Simulation summary

PET-MAD-S 1.6 (machine-learned potential) run on ordered GaP0.5As0.5 in C2, monoclinic (remark: without LO-TO splitting) finished: highest optical phonon frequency at Γ = 348 cm⁻¹
DFT-PBEsol run on ordered Sc0.5In0.5N in Cm, monoclinic, -1.2% axial strain in the [100] direction finished: longest In bond length in the first coordination shell = 2.341 Å, strain averaged over the two transverse directions = 0.357 %
GLLB-SC run on thallium bismuth sulfide (TlBiS2) in R-3m, rhombohedral finished: harmonic mean of the directional hole effective masses = 0.280 m₀
SevenNet-l3i5 (machine-learned potential) run on Cs2TaNbO6 in P4/mmm, tetragonal finished: bulk elastic modulus = 173 GPa
DFT-PBEsol run on CuAlCr4S8 in F-43m, +1% biaxial strain in the (111) plane finished: cell parameter a = 9.856 Å, volumetric mass density = 3.851 g/cm^3, mean nearest-neighbour distance = 2.298 Å, minimum distance from Al to its nearest neighbors = 2.275 Å, longest Al bond length in the first coordination shell = 2.286 Å, perpendicular strain ε_⊥ along the (111) normal = -0.820 %; vs observed: unstrained CuAlCr4S8 (F-43m): a = 9.941 Å (300 K, synchrotron powder XRD)
SevenNet-0 (machine-learned potential) run on Hf2ZrGeO8 in R3m, rhombohedral finished: mean atomic volume = 10.7 A^3/atom
DFT (r2SCAN) run on YSc4GaN6 in Cmmm finished: cell parameter a = 4.562 Å, lattice parameter b = 13.54 Å, unit-cell edge length c = 4.558 Å, volumetric mass density = 4.985 g/cm^3, mean nearest-neighbour distance = 2.225 Å, minimum distance from Ga to its nearest neighbors = 2.219 Å
DFT (LDA) run on LaNdH6 in R-3m, rhombohedral, -0.75% (0001) biaxial strain finished: N(E) within ~0.2 eV of E_F = 0.760 states/eV per atom, near-E_F spin polarization = 97.07 %, maximum local spin moment = 2.939 Bohr magnetons, strain energy = 0.890 meV/atom, half-trace of the in-plane stress tensor (compression negative) = -1.703 GPa
DFT-PBEsol run on marcasite-type ruthenium diantimonide finished: bulk elastic modulus = 132 GPa
PET-OMAD-S (machine-learned potential) run on In6P2AsSb3 in Pmm2, orthorhombic finished: Voigt–Reuss–Hill shear modulus = 21.94 GPa, polycrystalline Young's modulus (Hill) = 57.26 GPa, Poisson's ratio (Hill) = 0.305, empirical-model Hv = 3.313 GPa, v_L (polycrystal) = 3.786 km/s, shear sound speed (polycrystalline) = 2.006 km/s
HSE06@PBE run on Zn2HfGeO6 in R3, rhombohedral, at the lattice parameters of Zn2HfSnO6 finished: calculated E_gap = 4.45 eV
PET-OMAD-S+D3(BJ) (machine-learned potential) run on In3AlP4 in Pmm2 finished: elastic Debye temperature θ_D = 315.0 K